## CaCu2GeS4 [I-42m, #121]
rSCAN results
enthalpy of formation: -0.9 eV atom⁻¹

## La2Ti2O7 [C2/m, #12]
MACE-MPA-0 (machine-learned potential) results
remark: without LO-TO splitting
highest Γ-point phonon frequency: 785 cm^-1

## CrPt6Au [P4/mmm, #123], FM ordering
WC results
density of states within about 0.4 eV of the Fermi energy: 1.157 states/eV per atom
degree of spin polarisation around EF: 30.44 %
largest local spin magnetic moment μ_spin: 2.591 μ_B

## PtAgF6 [R-3], at 8 GPa
PET-MAD-S 1.6 (machine-learned potential) results
volume: 12 Å³ per atom

## Cu2VSeS3 [Cm]
rev-vdW-DF2 results
computed bandgap energy: 0.0 eV

## β-cristobalite SiO2 [I-42d, #122], biaxially strained by +1.2% in the (100) plane
optB88-vdW results
orientationally averaged effective hole mass (harmonic average): 2.442 m0

## LiAs3O8 [C2/m, #12]
SevenNet-0 (machine-learned potential) results
enthalpy of formation: -1.3 eV atom⁻¹

## Ba2CoLiN [P4/mmm], on the lattice of Ba2CoAgN
PET-OMat-S (machine-learned potential) results
Voigt–Reuss–Hill shear modulus: 18.02 GPa
Young's modulus (Voigt–Reuss–Hill average): 48.13 GPa
elastic tensor component C11: 85.01 GPa
elastic tensor component C12: 15.02 GPa
elastic tensor component C13: 16.16 GPa
elastic tensor component C33: 206.9 GPa

## BaTl2Se2O8 [R-3m]
HISS+SOC results
remark: doubtful
electron effective mass m*: 1.20 m0

## SbF3 [Ama2, #40]
HSE06+D3(BJ) results
computed lowest direct bandgap: 5.978 eV

## Mg4SeSTe2 [Ama2, #40]
r²SCAN results
orientationally averaged effective hole mass (harmonic average): 0.532 m0
energy relative to the I-4 ordering: 21.30 meV per atom

## Y5LiIn4 [P4/mmm, #123]
HSE06 results
density of states within about 0.2 eV of the Fermi energy: 0.394 states/eV per atom

## Ti2Ag3Al3 [Pmmm, #47]
r²SCAN results
volume: 16 Å³ per atom

## SrTe3 [P-421m, #113]
PBEsol results
bulk modulus K: 36 GPa

## MnIr4CuAl2 [P4/mmm]
PBEsol results
volume: 13 Å³ per atom

## MnFe2Co [I4/mmm, #139]
PBEsol results
remark: doubtful
computed bandgap energy: 0.0 eV

## Ni2AuZn [I4/mmm, #139], biaxially strained by -2.25% in the (001) plane
LDA results
computed bandgap energy: 0.0 eV

## rock salt BaO
AM05 results
Voigt–Reuss–Hill shear modulus: 40.89 GPa
Young's modulus (Voigt–Reuss–Hill average): 103.7 GPa
elastic tensor component C11: 135.5 GPa
elastic tensor component C12: 44.27 GPa
elastic tensor component C44: 38.01 GPa
experimental value: shear modulus = 36.7 GPa, C11 = 121 GPa (rocksalt), C12 = 50 GPa (experimental value quoted from Madelung's handbook), C44 = 35.5 GPa (single crystal, 293 K, ultrasonic)

## CH2ClI [Pna21, #33], biaxially strained by +0.5% in the (001) plane
r2SCAN+D3(BJ) results
orientationally averaged effective hole mass (harmonic average): 2.760 m0

## ZrGe [F-43m, #216]
PET-OMAD-S (machine-learned potential) results
volume: 28 Å³ per atom

## La2Cu2O5 [Pbam, #55], biaxially strained by -1.2% in the (001) plane
MACE-MPA-0 (machine-learned potential) results
ΔE vs. the undeformed cell: 2.356 meV per atom
average in-plane stress (σxx + σyy)/2 (tensile > 0): -2.535 GPa

## In3Te4 [R-3m, #166], uniaxially strained by +3% along [0001], zero transverse strain
HSE06+D3(BJ) results
density of states within about 0.2 eV of the Fermi energy: 0.181 states/eV per atom
ΔE vs. the undeformed cell: 4.033 meV per atom
uniaxial stress (tension positive): 1.359 GPa

## Sn5Pb4Si3 [P3m1]
BEEF-vdW results
computed bandgap energy: 0.0 eV

## ZrAgZn2 [Fm-3m, #225]
rSCAN results
volume: 17 Å³ per atom